In experiments on MoO4Pb (I41/a), the refractive index is 2.4 (wulfenite, at 589 nm) and the size of the birefringence is 0.122 (wulfenite, at 589 nm). At the DFT (LDA) level, wulfenite (MoO4Pb) (remark: of the electrons alone, at long wavelengths) shows a refractive index of 2.40 and a birefringence of 0.120. In experiments on Mg4Nb2O9 (P-3c1), a = 5.171 Å (Nb2Mn4O9 type). At the r2SCAN+D3 level, trigonal Mg4Nb2O9 (P-3c1, #165) shows a lattice constant a of 5.141 Å and a lattice constant c of 13.949 Å. In the lab, AuSi3Sr (I4mm) shows a = 4.409, c = 9.947 Å. According to r2SCAN+rVV10, tetragonal AuSi3Sr (I4mm, #107) has a lattice constant a of 4.406 Å and a lattice constant c of 9.901 Å. In experiments on O6RbScSe2 (P63mc), the optical gap is 4.9 eV (298 K, UV-vis diffuse reflectance). According to G0W0@r2SCAN, plus r2SCAN's shift by spin-orbit coupling, hexagonal O6RbScSe2 (P63mc, #186) (on the r2SCAN structure) has a calculated least direct gap of 7.37 eV. Experiment gives As2Si (Pa-3) a = 6.023 Å (diffraction). At the PBE+D3 level, pyrite-type As2Si shows a lattice constant a of 6.012 Å. In experiments on Ge3Ru2 (P-4c2), the band gap is 0.34 eV (tetragonal (high-temperature), high-temperature phase, from resistivity, resistivity vs temperature). According to HSE06+D3, tetragonal Ge3Ru2 has a calculated band gap of 0.73 eV. Experimentally, NiSe2 (Pa-3) has a Debye temperature of 297 K (calorimetric). According to rev-vdW-DF2, penroseite (NiSe2) has a longitudinal speed of sound of 4.74 km/s, a transverse speed of sound of 2.49 km/s and a Debye temperature of 321 K. At the r2SCAN+D4 level, Bi2Br9Cs3 perovskite shows a formation energy of -1.42 eV per atom. According to DFT-PBE, hexagonal GaMnPt (P63/mmc, #194) has a formation energy of -0.43 eV per atom. According to LAK, TaNi3 (P21/m) has a formation energy of -0.23 eV per atom. At the r2SCAN+rVV10 level, hexagonal Mn3Ge (P63/mmc) shows a cohesive energy of 3.75 eV per atom. Experimentally, NaSb (P21/c) has a volume of 29.80 Å³/atom (diffraction). At the rev-vdW-DF2 level, monoclinic NaSb (P21/c, #14) shows a volume of 29.6 Å³ per atom.